crystal  space group  case  method  remark  result  measured
CoSeS  Pmn21  -  r2SCAN  -  E_f -0.38 eV atom⁻¹  -
CoNiTa2Te2  #160  -  r2SCAN+rVV10  -  average volume per atom 21.4 Å^3/atom  -
Cs2Ti2Si2O9  P-3m1  -  r2SCAN  -  volumetric mass density 2.87 g cm⁻³; energy above the lowest-energy combination of other phases 81 meV/atom; cohesion energy 5.97 eV atom⁻¹  -
Be9Co2Si  #115  -  r2SCAN  -  volumetric mass density 3.90 g cm⁻³; cohesion energy 4.25 eV atom⁻¹  -
MgO7S2  #5  -  HSE06  -  calculated direct gap Eg^dir 7.73 eV; volumetric mass density 2.32 g cm⁻³  -
K2SiTe4Zn  #5  -  HSE06  -  calculated direct gap Eg^dir 2.54 eV  -
Na2Se2  #194  -  r2SCAN+rVV10  -  net spin moment 0.00 μB per atom  -
B3MnV  #63  -  r2SCAN  -  max. atomic moment 2.21 μB; saturation magnetic polarisation Js 0.00 T; magnitude of the spin polarization at the Fermi level 0.0 %; magnetic energy difference ΔE = E_other − EFM (lowest-energy other order) -23.4 meV per magnetic atom  -
GaKSe2  #140  -  PBE  -  E_f -0.94 eV atom⁻¹  -
Al2Ni5Zn3  #123  -  r2SCAN  -  volumetric mass density 7.76 g cm⁻³; energy above the lowest-energy combination of other phases 3 meV/atom; cohesion energy 3.91 eV atom⁻¹; Fermi-level density of states 0.47 per eV per atom  -
Cs2NiF5  P4/mmm  -  PBE+U  -  max. atomic moment 1.03 μB; saturation magnetic polarisation Js 0.00 T; magnetic energy difference ΔE = E_other − EFM (lowest-energy other order) -42 meV per magnetic atom  -
AsGaTeZn  #9  -  r2SCAN+rVV10  -  volumetric mass density 5.54 g cm⁻³; energy above the lowest-energy combination of other phases 60 meV/atom; cohesion energy 3.00 eV atom⁻¹  -
I5MnTi  #13  -  r2SCAN+U+rVV10  -  E_f -0.78 eV atom⁻¹  -
HTe2V  #194  -  r2SCAN+rVV10  -  average volume per atom 19.1 Å^3/atom  -
BeSiZr  #194  -  PBE  -  E_f -0.75 eV atom⁻¹  -
AsCrTi  #139  -  r2SCAN  -  net spin moment 0.00 μB per atom  -
F6HfTl2  #15  -  r2SCAN  -  high-frequency dielectric constant ε∞ (r2SCAN) 3.27  -
BBeCo3Sc  #191  spin-restricted  r2SCAN  -  rigidity modulus 92 GPa; Young's modulus 238 GPa  -
Au2O4Pd  #71  -  r2SCAN+rVV10  -  volumetric mass density 10.23 g cm⁻³; energy above the lowest-energy combination of other phases 30 meV/atom; cohesion energy 3.66 eV atom⁻¹  -
TlSb4F13  I-4  -  r2SCAN+rVV10  -  average volume per atom 15.9 Å^3/atom  volume = 16.99 Å³/atom (295 K, diffraction)
LiAsSe2  Pca21  -  r2SCAN  -  E_f -0.61 eV atom⁻¹  -
K5Ni2O6  #5  -  r2SCAN  -  calculated direct gap Eg^dir 0.21 eV  -
Cr2Fe3Ge2  #160  -  r2SCAN  the magnetic order is undecided  max. atomic moment 3.08 μB; saturation magnetic polarisation Js 0.98 T; magnitude of the spin polarization at the Fermi level 20 %  -
Ca2Ni3Ru3B4  Imm2  -  r2SCAN  -  E_f -0.35 eV atom⁻¹  -